DFT results

formula; space group; functional; result; experiment
β-cristobalite silica; I-42d; BEEF-vdW; "C33 91.14 GPa; C44 25.14 GPa; Hill-averaged Poisson ratio 0.103; speed of sound (longitudinal, polycrystalline) 5.660 km s⁻¹; speed of sound (shear waves, polycrystal) 3.766 km s⁻¹; Debye temperature from elastic constants 496.0 K"; "SiO2 (P3121): transverse speed of sound = 4.09 km/s (295 K, Voigt-Reuss-Hill average of measured elastic constants); SiO2 (amorphous): Debye temperature = 495 K (from elastic constants, low-temperature limit); SiO2 (amorphous, vitreous): Poisson's ratio = 0.17 (298 K); SiO2 (quartz, P3121): longitudinal speed of sound = 6.04 km/s (isotropic polycrystalline average)"
barium bismuth chloride Ba2BiCl; R-3m; r²SCAN+rVV10; electron effective mass m* 0.40 m_e; -